Simulation summary

Crystal	Space group	System	Functional	Remark	Magnetic moment [μB per atom]	observed
B4 Ir3 Pu2 Rh3	P6/mmm	1/1 superlattice	r2SCAN	doubtful: differences from other cells or methods may come from unequal k-meshes, smearings or other settings	0.89	-
Co4 Nb1 Ti1	F-43m	1/1 superlattice	MS2	-	0.69	-
Co3 Cu3 Pt2	R-3m	1/1 superlattice	r2SCAN-L	-	0.76	-
Nb1 Se4 V1	R3m	2/2 superlattice	rev-vdW-DF2	-	0.12	-
KDyO2	R-3m	-	HSE06	-	1.25	-
CoPd3	P63/mmc	-	HSE06	-	0.78	CoPd3 (phase not stated): saturation moment per atom 0.85 μB (extrapolated to 0 K and infinite field, magnetic induction)
Au2 Fe1 Ni1	P4mm	-	PBEsol	-	0.84	-
L12 TmAl3	-	-	PBEsol+SOC	-	0.28	-
Al2 Co1 Ni1 Ti1	Pc	2/2 superlattice	optPBE-vdW	-	0.08	-
Pt4NiCu3	P4/mmm	-	PBEsol	-	0.19	-
Al4 Ga1 Ge1 Mn2	P-6m2	1/1 superlattice	EV93	-	0.19	-
Co8 Pt1 Rh1	P2_1/m	2/2 superlattice	SOGGA	-	1.45	-
Co1 Ir3	I4/mmm	-	vdW-DF-cx	-	0.22	-
Ba1 Fe1 O6 Ru1 Sr1	F-43m	1/1 superlattice	LDA	not the ground state	0.60	-
Sc4Mn2Fe2Si3Ge	Pm	4 + 4 superlattice	HSEsol	-	1.08	-
Co4 Fe1 Nb1	F-43m	-	PBEsol	-	1.07	-
Fe2RuRhPt2	P4mm	1 + 1 superlattice	LDA	not the ground state	0.65	-
MnCoPt2	P4/mmm	-	HSE06	not the ground state	1.71	-
Co2 Cr2 Ge1 Si1	P-3m1	4/4 superlattice	LAK	-	1.08	-
Al1 Fe3	Pm-3n	-	PBEsol	-	1.55	Al1 Fe3 (Fm-3m): saturation moment per atom 1.3 μB
Cr1 Hf1 Se1 Zr1	Pmma	2/2 superlattice	HSE06	-	0.82	-
Co1 Si1	Pmmn	-	r2SCAN	-	0.29	-
Fe1 Rh1 Ti2	Fm-3m	-	optPBE-vdW	-	0.16	-
Co1 Cr1 Ge1	P6_3/mmc	-	LAK	-	1.11	-
Co1 Fe1 Ge1 Ru1	P3m1	3/3 superlattice	TM	-	1.25	Co1 Fe1 Ge1 Ru1 (F-43m): saturation moment per atom 1.25 μB (5 K, isothermal magnetisation)
Fe1 Nb1 Ni2	P4/mmm	-	OFR2	-	0.21	-
FeRuAl2	P4/mmm	-	r2SCAN	-	0.43	-
Fe1 Pd5	Cmmm	-	r2SCAN	-	0.87	-
Pu1 Sn2	P6/mmm	-	r2SCAN-L	-	1.93	-
Bi1 Gd4 O4 Sb1	Pmmn	2/2 superlattice	SOGGA	-	2.79	-
Au1 Cu1 Fe1 Pt1	I-4m2	-	LDA	-	0.86	-
Cu3 Ti2	I4/mmm	-	r2SCAN	-	0.26	-